DFT results

Within MACE-MPA-0 (machine-learned potential), zirconium oxide sulfide in P2_13 is found to have a formation energy of -2.6 eV/atom.
Within DFT (LDA), a (10-10)-oriented surface of wurtzite cadmium(II) selenide (thickness t = 11.4 Å) is found to have an electron affinity χ of 5.0 eV. Experimentally, CdSe (hexagonal, P63mc) has an electron affinity of 4.95 eV.
The (11-20) surface of MgCdZn2S4 in R3m (3.9 Å film) was studied in PET-OMAD-S (machine-learned potential), where its surface energy equals 0.4 J m⁻².
A sheet of NbBiCl in P3m1 (1-layer-thick film) was studied in rev-vdW-DF2, where its cleavage energy equals 0.3 J m⁻².
Within HSE06@PBE, the (100) surface of rutile GeO2 in P42/mnm (8.9 Å film) is found to have a theoretical min. direct gap of 3.966 eV. Experiment gives bulk GeO2 (rutile, P42/mnm) an optical gap of 5.35 eV (direct-allowed transition).
Within PBE+D3(BJ), C_{Al}[0] (next to 1 C and 3 N) in Al6C3N2 in R-3m (33 atoms per supercell) (remark: doubtful: the moment doesn't fit the electron count, so bands are partly filled on this k-mesh) is found to have a total spin moment per cell of 0.600 μ_B and a maximum local spin moment of 0.088 μ_B.
Al substituting for Si (site 3 of 3) in MoSi3C4 in P3m1 (1 in 12) was studied in r²SCAN+SOC (remark: doubtful: it includes the strain energy of another functional's geometry), where its substitution energy E_sub equals 0.8 eV.
SnSSe in Cm was studied in PBE+D3(BJ), where its theoretical min. direct gap equals 0.686 eV.
Within DFT (LDA), β-SbO2 in C2/c is found to have a cell volume per atom of 12 Å3/atom. Experiment gives SbO2 (C2/c) a volume of 12.66 Å³/atom (diffraction).
Na_{i}[0] in sodium bromide in R-3m ((111) biaxial strain ε = +1.5%, 32-atom cell, Br-rich limit) was studied in PBE+D3(BJ) (remark: doubtful: it includes the strain energy of another functional's geometry), where its formation energy E_f equals 5.2 eV.
Within DFT-PBE, a (1 0 0)-oriented surface of platinum dibismuthide in I4/mmm (thickness t = 8.5 Å) is found to have a WF of 4.3 eV.
InB3N2P2 in P2_1/m was studied in PBE+D3(BJ), where its theoretical E_g equals 0.0 eV.
Within PET-OMat-S+D3(BJ) (machine-learned potential), Te_{Br} in antimony selenide bromide in Pnma (on 1 of 8 sublattice sites) is found to have a substitution energy E_sub of 1.7 eV.
Within HSE06@PBE, a (0001)-oriented surface of GaAlO3 in R-3 (thickness t = 17.9 Å) is found to have an ionisation energy of 7.9 eV.
The (10-10) surface of Zr2CN in R-3m (5.6 Å film) was studied in DFT-PBE, where its WF equals 3.8 eV.
Within BKS (force field), the (110) surface of orthorhombic tridymite (SiO2) in C2221 (4.4 Å film) is found to have a surface energy of 1.4 J m⁻². As measured, SiO2 (phase not stated) has a mean surface energy of 0.287 J/m².
Within DFT (r2SCAN), Ta3Hf2MnSb2 in Pm is found to have a density of states within about 0.4 eV of the Fermi energy of 0.714 states/eV per atom, a spin polarisation near the Fermi level of -7.96 % and a maximum local spin moment of 3.107 μ_B.
Within DFT-PBE, Va_{Mg}[0] (site 2 of 2) in ordered Mg0.5Zn0.5O in R3m (32 atoms per supercell) is found to have an average outward displacement of the defect's nearest neighbors of 0.240 Å and a largest host-atom relaxation distance of 0.245 Å.
Within SevenNet-l3i5 (machine-learned potential), the (010) surface of Fe3CoPdNi in Cm (7.2 Å film) is found to have a surface energy of 2.3 J m⁻².
A (11-20)-oriented surface of ordered Sn0.25Si0.75C in P3m1 (thickness t = 8.0 Å) was studied in DFT-PBEsol, where its ionisation energy equals 5.0 eV.
Within PET-OMAD-S (machine-learned potential), ordered Ta0.6Nb0.4C in R-3m is found to have an elastic constant C44 of 191.2 GPa and a Poisson's ratio from the Hill-averaged bulk and shear moduli of 0.284.
Va_{N}[0] in tantalum(III) nitride in P-62m (36 atoms per supercell) was studied in DFT-PBEsol, where its density of states within about 0.4 eV of the Fermi energy equals 0.190 states/eV per atom.
Ta_{Zr} in ZrNbF6 in Fm-3m (on 1 of 4 sublattice sites) was studied in PET-OMAD-S (machine-learned potential), where its substitution energy E_sub equals 3.7 eV.
The (0001) surface of CrSn2 in P6422 (7.4 Å film) was studied in DFT (LDA) (remark: doubtful: it includes the strain energy of another functional's geometry), where its surface energy equals 0.7 J m⁻².
A sheet of Sc2SeTe2 was studied in DFT-PBEsol, where its cell parameter a equals 4.008 Å, its b-axis lattice constant equals 6.931 Å, its average nearest-neighbor distance equals 2.765 Å, its vertical distance between the top and bottom atoms equals 6.650 Å and its average bond length from Te to its 3 closest atoms equals 2.900 Å.
TaWMoSi6 in Fmm2 was studied in PET-MAD-S 1.6 (machine-learned potential), where its G_H equals 159.8 GPa, its VRH-averaged elastic modulus E equals 369.6 GPa, its Poisson's ratio from the Hill-averaged bulk and shear moduli equals 0.156, its polycrystalline longitudinal elastic wave velocity v_l equals 6.784 km s⁻¹, its transverse acoustic velocity v_T in polycrystalline form equals 4.330 km s⁻¹ and its Θ_D (elastic) equals 593.2 K.
The (010) surface of Fe2CoNi in Cm (3.8 Å film) was studied in DFT (LDA), where its WF equals 4.3 eV.
Within PW91, Al_{Si} (site 1 of 2) in ordered SnGe0.5Si1.5N4 in C2 (on 1 of 6 sublattice sites) (remark: doubtful: it includes the strain energy of another functional's geometry) is found to have a substitution energy E_sub of 0.7 eV.
Ga substituting for Si (site 2 of 2) in V3MoCo4Si4 in P-43m (25% Ga) was studied in RPBE, where its density of states within about 0.4 eV of the Fermi energy equals 0.085 states/eV per atom.
Within DFT-PBE, a (0 0 1)-oriented surface of rock-salt caesium chloride in Fm-3m (thickness t = 3.4 Å) is found to have an electron affinity χ of 1.3 eV.
Within DFT-PBE, Va_{C}[0] (next to 1 Si and 3 Ti) in TiSiC2 in P3m1 (36-site supercell, all Δμ = 0 relative to the elemental phases) (remark: doubtful: it includes the strain energy of another functional's geometry) is found to have a formation energy E_f of 1.0 eV.
Within MACE-MPA-0 (machine-learned potential), Ge_{i}[0] in Ti5Ge3 in P6_3/mcm (32-atom host supercell, Ge-rich regime) is found to have a formation energy E_f of -0.5 eV.